trigonal CsK<sub>2</sub>At<sub>3</sub> (P-3m1) by SCAN+rVV10 → theoretical minimum direct band gap 3.433 eV
MgPb3S4 (R-3m) by HISS → theoretical minimum direct band gap 1.379 eV
rhombohedral GaSF (R3m), 2D slab, 1 layer by HISS → theoretical minimum direct band gap 5.338 eV
rhombohedral LuBiO<sub>3</sub> (R3c), (11-20) facet, 8.8 Å film by BEEF-vdW → theoretical minimum direct band gap 2.734 eV
monoclinic Ba<sub>2</sub>In<sub>2</sub>O<sub>5</sub> (C2/m) by HISS → theoretical minimum direct band gap 4.205 eV, direction-averaged hole mass m<sub>h</sub> (harmonic mean) 1.360 m_0 [measured: Ba2In2O5 (Ima2): optical gap 2.94 eV (at an unstated temperature, by diffuse reflectance spectroscopy, on a polycrystal)]
orthorhombic YAlO<sub>3</sub> (Pmc2<sub>1</sub>), (110) facet, 11.8 Å film by N12 → theoretical minimum direct band gap 3.987 eV
BaSrSi (F-43m), (110) surface, 10.9 Å film by N12-SX → theoretical minimum direct band gap 0.699 eV
monoclinic SrSbO<sub>2</sub>Cl (P2<sub>1</sub>/m) by LDA → theoretical minimum direct band gap 3.519 eV
triclinic CaSn<sub>2</sub>S<sub>5</sub> (P-1) by HISS → theoretical minimum direct band gap 2.154 eV
monoclinic CuAlSTe (Cc), (010) facet, 15.9 Å film by HSE06 → theoretical minimum direct band gap 2.411 eV
monoclinic Ti<sub>2</sub>SnPtSe<sub>8</sub> (C2/m), 2D slab, 1 layer by HISS → theoretical minimum direct band gap 1.286 eV
rhombohedral Cd<sub>4</sub>HgSe<sub>2</sub>Te<sub>3</sub> (R3m), (010) facet, 4.5 Å film by PBEsol+D3(BJ) → theoretical minimum direct band gap 2.052 eV
BeH2 (I-42d) by HSE06 → theoretical minimum direct band gap 7.085 eV
CuAsSe<sub>2</sub>, (100)-oriented slab, about 8 Å thick (on the ordered crystal's own axes), with Bi for the outermost As by HISS → theoretical minimum direct band gap 1.352 eV
orthorhombic BaMg<sub>2</sub>O<sub>3</sub> (Immm), (100) facet, 3.5 Å film by PBEsol → theoretical minimum direct band gap 2.451 eV
tetragonal Al<sub>2</sub>PAs (I-42d), (110) facet, 5.9 Å film by r²SCAN+D3(BJ)-ATM → theoretical minimum direct band gap 0.631 eV